{"formula": "K5AgBi2", "sg": "R-3m, No. 166", "xc": "HSE06", "calculated least direct gap [eV]": 0.98, "calculated band gap with spin-orbit coupling [eV]": 0.30, "calculated least direct gap with spin-orbit coupling [eV]": 0.53}
{"formula": "Ti2CrNiRh2Al2", "sg": "P-4m2, No. 115", "xc": "r2SCAN", "states at the Fermi level per eV per atom of its element (Ti 3d)": 0.51, "states at the Fermi level per eV per atom of its element (Cr 3d)": 0.98, "states at the Fermi level per eV per atom of its element (Ni 3d)": 0.83, "states at the Fermi level per eV per atom of its element (Rh 4d)": 0.30, "states at the Fermi level per eV per atom of its element (Al 3p)": 0.14}
{"formula": "Ni7Pt5", "sg": "Pmmm, No. 47", "xc": "r2SCAN", "volume [Å³/atom]": 12.8}
{"formula": "CaRh3Ge7", "sg": "R-3c, No. 167", "xc": "r2SCAN", "volume [Å³/atom]": 16.8}
{"formula": "Hf2PtAl2", "sg": "P4/mbm, No. 127", "xc": "r2SCAN", "mean Bader charge (Hf) [e]": 1.27, "mean Bader charge (Pt) [e]": -3.47}
{"formula": "TaMo7", "sg": "Pmmm, No. 47", "xc": "r2SCAN", "volume [Å³/atom]": 15.9}
{"formula": "C15H17N3O2S", "sg": "P-1, No. 2", "xc": "r²SCAN+rVV10", "hole mass (at 11° from [11−1]) [m_e]": 5.9, "hole mass (at 13° from [1−1−1]) [m_e]": 22}
{"formula": "MgNiIr2", "sg": "Cm", "xc": "r2SCAN", "states at Fermi level with spin-orbit coupling [per eV per atom]": 0.62, "cohesive energy with spin-orbit coupling [eV/atom]": 4.91}
{"formula": "LaSc2Pt2", "sg": "I4/mmm", "xc": "r2SCAN", "resistivity times mean free path along worst axis [×10⁻¹⁶ Ω m²]": 15.4, "spin polarisation of current [%]": 16}
{"formula": "LaAgAl3", "sg": "I4mm, No. 107", "xc": "r2SCAN", "permittivity at 633 nm (ε1)": -3.6, "permittivity at 633 nm (ε2)": 27}
{"formula": "RhIr2Al3", "sg": "P4/mmm, No. 123", "xc": "r2SCAN", "interband ε2 (3 eV)": 11, "interband ε2 (5 eV)": 7.1}
{"formula": "Rb2As2P", "sg": "Fmmm, No. 69", "xc": "r²SCAN+rVV10", "mean Bader basin volume (Rb) [Å³]": 29.9, "mean Bader basin volume (As) [Å³]": 35.5, "mean Bader basin volume (P) [Å³]": 35.5}
{"formula": "VMnCoGe", "sg": "F-43m", "xc": "r2SCAN", "calculated band gap [eV]": 0.00}
{"formula": "CaPbZn2F8", "sg": "I-4, No. 82", "xc": "r²SCAN shifted to the HSE06 gap + SOC", "onset of direct absorption at 1 per μm [eV]": 6.22, "calculated onset above band gap [eV]": 0.01, "onset of direct absorption at 10 per μm [eV]": 6.24, "direct absorption at 589 nm [per μm]": 0.00, "efficiency of an ideal solar cell 0.5 μm thick by direct absorption [%]": 0.0}
{"formula": "HfZr2Ni4P4", "sg": "Pm, No. 6", "xc": "r2SCAN", "electrons per atom (filled shells, P 3p)": 3.8, "band centre from the Fermi level (filled shells, P 3p) [eV]": -4.68}
{"formula": "MnRhGa", "sg": "P6_3/mmc, No. 194", "xc": "r2SCAN", "width of hyperbolic range [eV]": 0.00, "mean interband ε2 from 800 to 2500 nm": 34}
{"formula": "C26H10F2N4S2", "sg": "P-1, No. 2", "xc": "HSE06", "calculated least direct gap [eV]": 0.93, "calculated band gap with spin-orbit coupling [eV]": 0.89}
{"formula": "BiMg2ZrO6", "sg": "R3, No. 146", "xc": "r2SCAN", "calculated least direct gap [eV]": 1.74, "calculated band gap with spin-orbit coupling [eV]": 0.31}
{"formula": "BaCa2CoF8", "sg": "P2/m, No. 10", "xc": "r²SCAN+U", "bulk modulus [GPa]": 78}
{"formula": "Lu2WO6", "sg": "C2/c, No. 15", "xc": "r2SCAN", "volume [Å³/atom]": 12.2, "measured": "Lu2WO6 (P2/c): volume 11.96 Å³/atom (300 K, diffraction)"}
{"formula": "Mg24Zr5", "sg": "I-43m, No. 217", "xc": "r2SCAN", "magnetisation [T]": 0.090, "spin polarisation at Fermi level [%]": -20}
{"formula": "Fr2RbVF6", "sg": "R-3m, No. 166", "xc": "r²SCAN+U", "field gradient Vzz (V) [×10²¹ V/m²]": 8.51, "field gradient's asymmetry (V)": 0.00, "quadrupole coupling size (V) [MHz]": 10.7, "highest NQR line (V) [MHz]": 2.29, "field gradient Vzz (F) [×10²¹ V/m²]": 5.12, "field gradient's asymmetry (F)": 0.37}
{"formula": "Rb2(C6HO4Cl2)2(C6H2O4Cl2)·6H2O", "sg": "P-1, No. 2", "xc": "r²SCAN+rVV10", "elastic constant (C11) [GPa]": 48.3, "elastic constant (C12) [GPa]": 16.6, "elastic constant (C13) [GPa]": 10.8, "elastic constant (C22) [GPa]": 61.6, "elastic constant (C23) [GPa]": 9.2, "elastic constant (C33) [GPa]": 30.8}
{"formula": "PdPt3Ga", "sg": "Cmcm, No. 63", "xc": "r2SCAN", "interband ε2 (3 eV)": 13, "interband ε2 (5 eV)": 5.9}